Simulation summary

PBEsol run on InGaOSe2 (space group Cc) (remark: doubtful) finished: orientationally averaged effective hole mass (harmonic average) = 1.030 m_e
BLYP run on tetragonal VCu₂AuSe₄ (space group No. 111) (remark: without LO-TO splitting) finished: top zone-centre optical mode = 299 cm-1
PBEsol run on trigonal WHfC (space group No. 157) finished: formation energy per atom = -0.46 eV/atom
r2SCAN run on HfRuCuSi2 (space group I-4m2), +2.25% biaxial strain in the (001) plane, other dimensions held (remark: without LO-TO splitting) finished: top zone-centre optical mode = 500 cm-1
PBEsol run on triclinic VCsOBrCl₃ (space group No. 1), (100) biaxial strain, ε = +2% (remark: without LO-TO splitting) finished: top zone-centre optical mode = 1044 cm-1
r²SCAN+D3(BJ) run on triclinic ordered MgAs₀.₅P₃.₅ (space group No. 1), (001) biaxial strain, ε = +1% finished: theoretical band-gap energy = 0.64 eV
PBEsol run on rhombohedral ordered Ga₀.₅Al₀.₅BN₂ (space group No. 160) finished: average electron effective mass = 0.41 m_e
PBEsol run on hexagonal NbZr₂C (space group No. 187) finished: mean atomic volume = 17.0 Å3/atom
LDA run on tetragonal ZnSc₂ (space group No. 139) finished: lowest optical-branch frequency at the BZ center (negative for an imaginary mode) = 165.0 cm-1
SevenNet-l3i5 (machine-learned potential) run on hexagonal Mn₃Ir₃CrV (space group No. 187), under uniaxial strain of -2% in the [11-20] direction (remark: without LO-TO splitting) finished: top zone-centre optical mode = 312 cm-1
r²SCAN+rVV10 run on tetragonal RhCoSi₄ (space group No. 123) (remark: doubtful: it includes the strain energy of another functional's geometry) finished: ΔH_mix relative to CoSi₂ (Fm-3m) and RhSi₂ (Fm-3m) = -9.005 meV per atom
r2SCAN run on orthorhombic CuPdW (space group No. 63) finished: lowest optical-branch frequency at the BZ center (negative for an imaginary mode) = 71.78 cm-1
optB88-vdW run on rhombohedral ordered Mg₀.₇₅Zn₀.₂₅S (space group No. 160) finished: theoretical E_g^dir = 2.606 eV
MACE-MPA-0 (machine-learned potential) run on orthorhombic AlWS₄ (space group No. 65) finished: bulk modulus B_0 = 59 GPa
r2SCAN run on tetragonal ScNaO₂ (space group No. 122) finished: calculated density = 2.739 g/cm3, mean distance to the closest neighbouring atom = 2.074 Å, a-axis length = 5.181 Å, c lattice constant = 9.031 Å, ⟨d_NN⟩ (Sc site, 4-fold coordination) = 1.984 Å
PBEsol run on monoclinic Nb₂MoTaTi₂C₆ (space group No. 5) (remark: doubtful: it relaxed to a cell whose proportions differ from the given one's by over 8%) finished: bulk modulus B_0 = 314 GPa
DD-RSH-CAM+SOC run on rhombohedral AgBi₂Sc₃Se₈ (space group No. 160) finished: theoretical E_g^dir = 1.236 eV
PET-MAD-S 1.6 (machine-learned potential) run on orthorhombic Ca₃GeF₂ (space group No. 63) finished: bulk modulus B_0 = 42 GPa
r2SCAN run on Cu3Au-type InPt₃, under uniaxial strain of +2.4% in the [001] direction finished: average DOS within approximately ±0.2 eV of the Fermi level = 0.741 states/eV per atom, ⟨v_F⟩ = 4.033 10⁵ m/s, strain energy E_s = 4.729 meV per atom, tension-positive uniaxial stress = 3.796 GPa
PET-MAD-S 1.6 (machine-learned potential) run on tetragonal Cu₈PtNi (space group No. 83), (001)-plane biaxial strain: +1.6%, cell clamped out of plane finished: lowest optical-branch frequency at the BZ center (negative for an imaginary mode) = 102.4 cm-1
LDA run on anatase (titanium dioxide), +1.6% axial strain along [001] at fixed cross-section finished: strain energy E_s = 1.755 meV per atom, tension-positive uniaxial stress = 3.189 GPa
WC run on cubic Ca₃PBr₃ (space group No. 221) finished: mean atomic volume = 28.0 Å3/atom
SevenNet-l3i5 (machine-learned potential) run on GaAsS3Se (space group P1) finished: bulk modulus B_0 = 12 GPa
r²SCAN-L run on trigonal Sc₆O (space group No. 162), under uniaxial strain of -3% in the [0001] direction finished: mean atomic volume = 20.4 Å3/atom
r²SCAN-L run on Cr3Si (space group Fm-3m) (remark: doubtful) finished: theoretical band-gap energy = 0.00 eV [experiment: Cr3Si (A15, Pm-3n): band gap 0 eV (metallic, no gap)]
PBEsol run on orthorhombic InRh₂Y₂ (space group No. 71) finished: lowest optical-branch frequency at the BZ center (negative for an imaginary mode) = 84.28 cm-1
r2SCAN run on FePd2Cu (space group P4/mmm), -1.5% uniaxial strain along [001] finished: mean atomic volume = 13.5 Å3/atom
r²SCAN+rVV10 run on hexagonal ordered W₀.₇₅Mo₀.₂₅Se₂ (space group No. 187), (0001) biaxial strain, ε = +2.4% finished: mean atomic volume = 21.4 Å3/atom
PBEsol run on hexagonal Ti₃YB₈ (space group No. 191) finished: average DOS within approximately ±0.4 eV of the Fermi level = 0.183 states/eV per atom, Hill shear modulus = 232.0 GPa, E_VRH = 523.2 GPa, elastic stiffness coefficient c11 = 589.4 GPa, elastic stiffness coefficient c12 = 53.14 GPa, elastic stiffness coefficient c13 = 106.5 GPa
PET-MAD-S 1.6 (machine-learned potential) run on Sr2TeF2 (space group I4/mmm) finished: formation energy per atom = -3.40 eV/atom
HSE06 run on rhombohedral SnZnCl₆ (space group No. 148) finished: formation energy per atom = -1.00 eV/atom
SCAN+rVV10 run on orthorhombic tridymite (silica) (space group No. 20), under uniaxial strain of +1.6% in the [100] direction finished: theoretical E_g^dir = 6.187 eV [experiment: unstrained SiO2 (P42/mnm): optical gap 8.75 eV (single crystal, 290 K, optical absorption threshold)]